DFT results

FePt, slab model of the (110) surface, approximately 8 Å thick, with Mn on the outermost Fe sites | WC | magnetic moment per atom: 1.95 Bohr magnetons per atom
Ru4LaP12 (space group Im-3, #204), Ru-site Co (CoRu), 1 in every 8 substituted | r2SCAN meta-GGA | cell parameter a: 8.048 Å | ⟨d⟩ from the doped site to its 6 NNs: 2.298 Å | relative change in volume per atom: -1.142 %
LiC (space group Immm, #71), C-site Ga (GaC), 1 in every 16 substituted | r2SCAN meta-GGA (remark: doubtful) | theoretical widest DOS gap near the Fermi level EF: 1.268 eV
Fe2Sr3O5Br2 (space group I4/mmm, #139) | PBE+D3(BJ) (remark: not the ground state) | mean density of states in a window of roughly ±0.4 eV centred on EF: 0.340 states/eV per atom | spin polarisation near the Fermi level: -24.17 % | maximum local spin moment: 2.946 Bohr magnetons; vs experiment: ordered moment = 4.08 μB (for Fe, 4 K, neutron powder diffraction)
lithium hexafluoroarsenate (LiAsF6) (space group R-3, #148), As-site Si (SiAs), 1 in every 4 substituted | SCAN (remark: doubtful: it includes the strain energy of another functional's geometry) | substitution energy: -2.18 eV
TaSi3C4 (11-20) surface (space group P3m1, #156), 4.7-Å-thick slab | r2SCAN meta-GGA | mean density of states in a window of roughly ±0.2 eV centred on EF: 0.175 states/eV per atom
CdZn5S2Se4 (space group R3, #146) | r2SCAN meta-GGA | volumetric mass density: 5.020 g/cm³ | mean nearest-neighbor separation: 2.405 Å | cell parameter a: 6.903 Å | cell parameter along the c axis: 19.70 Å | average distance between Cd and its 4 nearest neighbours: 2.585 Å | average distance between Zn and its 4 nearest neighbours: 2.425 Å
GaPSe4 (space group I-4) | GGA-PBEsol | theoretical minimum direct energy gap: 1.774 eV
gamma-silicon nitride (space group Fd-3m, #227), Si-site Ga (GaSi) (4-fold site), 1 in every 12 substituted | SevenNet-l3i5 (machine-learned potential) | substitution energy: 2.21 eV
tungsten (W), slab model of the (111) surface, with a thickness of about 7 Å | GGA-PBE | work function φ: 4.28 eV
ordered MoS1.5Se0.5 (space group Pmn21, #31) | MACE-MPA-0 (machine-learned potential) (remark: doubtful: it includes the strain energy of another functional's geometry) | heat of formation: -0.79 eV atom⁻¹
Co9NbTa2 (space group P-3m1, #164) | GGA-PBE | heat of formation: -0.22 eV atom⁻¹
SrPt2 (space group Fd-3m), Y substituting for Sr, 1 in 8 | SCAN | mean density of states in a window of roughly ±0.4 eV centred on EF: 0.561 states/eV per atom
RbNaF2 (space group P4/mmm) | HSE06@PBE | theoretical band-gap energy: 6.84 eV
Ni3CoSi8 (space group Pm-3m, #221), neutral Ni interstitial (Ni_i), supercell of 24 atoms | r2SCAN meta-GGA | mean density of states in a window of roughly ±0.4 eV centred on EF: 0.192 states/eV per atom
ordered Cd0.5Zn0.5Te (11-20) surface (space group P3m1, #156), 6.6-Å-thick slab | r2SCAN meta-GGA | γ_surf: 0.25 J/m²
Si2CGe (space group Pmc21, #26), Ge-site P (PGe), 25% P doping | DFT-LDA | mean density of states in a window of roughly ±0.4 eV centred on EF: 0.179 states/eV per atom
Sn2HgAu9 (100) surface (space group C2, #5), 8.8-Å-thick slab | PET-MAD-S 1.6 (machine-learned potential) | γ_surf: 0.54 J/m²
zinc(II) selenide (ZnSe) (space group I-4m2, #119), Zn-site In (InZn), 12.5% In doping, -1% biaxial strain in the (001) plane | GGA-PBE | cell parameter a: 4.012 Å | cell parameter along the c axis: 6.033 Å | ⟨d⟩ from the doped site to its 4 NNs: 2.670 Å | relative change in volume per atom: 4.125 %
lithium aluminum bromide (LiAlBr4) (space group Cmmm, #65), (100) slab, 16.8-Å-thick slab | SCAN (remark: doubtful: it includes the strain energy of another functional's geometry) | γ_surf: 0.47 J/m²
BiK2SbO6 (space group R3, #146) | MACE-MPA-0 (machine-learned potential) | heat of formation: -1.56 eV atom⁻¹
In3GaN4 (space group P-43m) | GFN1-xTB (tight binding) | max. Γ phonon freq. (computed cell): 442.7 cm-1 | excess enthalpy over a mechanical mixture of F-43m GaN and F-43m InN: -39.75 meV per atom
wurtzite tin carbide (10-10) surface (space group P63mc, #186), film thickness: 9.2 Å, termination: H | MACE-MPA-0 (machine-learned potential) | surface energy referenced to the bulk and molecular H2: -0.547 J/m²
β-Zn2V2O7 (space group C2/m) | GGA-PBEsol | mean atomic volume: 12.0 Å³ per atom; vs experiment: volume = 12.71 Å³/atom (diffraction)